formula	space group	case	theory	remark	result	expt.
La3SbAs2	Immm	-	v2-sregTM	-	calculated E_gap 0.00 eV	-
Pd	Fm-3m	+1.6% uniaxial strain along [111]	r²SCAN	-	phonon-limited basal-plane resistivity at 300 K 9.307 uOhm cm; c-axis electron-phonon resistivity at 300 K 9.972 uOhm cm; λe-ph 0.391; 300 K electron mean free path 7.703 nm	unstrained Pd (Fm-3m): resistivity 10.54 μΩ cm (293 K), resistivity 11 μΩ cm (293 K)
triclinic Al1 Cd1 Ga1 Na2 O8 Zn3	P1	-	MACE-MPA-0 (machine-learned potential)	-	modulus of rigidity (Hill average) 35.76 GPa; E_VRH 95.68 GPa; isotropic Poisson ratio (VRH) 0.338; aggregate compressional wave velocity VP 5.673 km s⁻¹; aggregate shear-wave velocity VS 2.807 km s⁻¹; Debye temperature derived from elastic moduli 396.5 K	-
orthorhombic As1 Bi2 Sb5 Ti4	Amm2	-2.4% isotropic strain within the (010) plane	r²SCAN	-	maximum first-shell bond length around bismuth 3.003 Å; perpendicular strain ε⊥ along the (010) normal 1.660 %	-
4H-silicon carbide	P63mc	-1.5% isotropic strain within the (10-10) plane	MN12-SX	-	calculated E_gap 3.22 eV	unstrained SiC (4H, P63mc): band gap 3.2 eV (scanning tunnelling spectroscopy)
NbWSiC3	P3m1	+0.8% biaxial strain in the (10-10) plane	HSE06	-	mean density of states in a window of roughly ±0.2 eV centred on EF 0.286 states/eV per atom; strain energy Es 2.431 meV atom⁻¹; mean in-plane stress (negative in compression) 3.873 GPa	-
tetragonal In1 Ti2 Zn1	P4/mmm	-	PET-OMat-S (machine-learned potential)	-	ΔEf -0.18 eV/atom	-
cubic indium	Pm-3n	-	GGA-PBEsol	-	V/N 25.7 Å³ per atom	In (I4/mmm): volume 26.14 Å³/atom (diffraction)
AuI	P-3m1	-	HSE06+D3	without LO-TO splitting	highest optical phonon frequency at Γ 125 cm^-1	-
monoclinic Bi1 Br2 Ca4 P1	P2/m	-	r²SCAN	-	lowest Γ-point phonon frequency excluding acoustic modes (imaginary reported as negative) 16.59 cm^-1	-
trigonal Ba3 S1 Se2	P-3m1	-	HSE06	-	ΔEf -2.30 eV/atom	-
tetragonal Ca6 Cd3 In2 Mg1	I4mm	-	GGA-PBEsol	-	single-crystal elastic constant C33 53.92 GPa; single-crystal elastic constant C44 35.46 GPa; isotropic Poisson ratio (VRH) 0.202; aggregate compressional wave velocity VP 4.066 km s⁻¹; aggregate shear-wave velocity VS 2.484 km s⁻¹; Debye temperature derived from elastic moduli 270.8 K	-
AgIn5	P-62m	-	GGA-PBEsol	-	ΔEf 0.05 eV/atom	-
tetragonal Mo1 Nb4	I4/m	(001) plane strained biaxially by +1%, remaining dimensions unchanged	GGA-PBEsol	without LO-TO splitting	highest optical phonon frequency at Γ 218 cm^-1	-
monoclinic I6 In1 K2 Tl3	C2	-	GGA-PBEsol	without LO-TO splitting	highest optical phonon frequency at Γ 115 cm^-1	-
cubic Ga1 Ir2 Ti1	Fm-3m	-	GGA-PBEsol	-	mass density 14.66 g cm⁻³; mean nearest-neighbor separation 2.643 Å; length of lattice vector a 6.104 Å; average distance from the Ti site to its 8 nearest neighbors 2.643 Å	-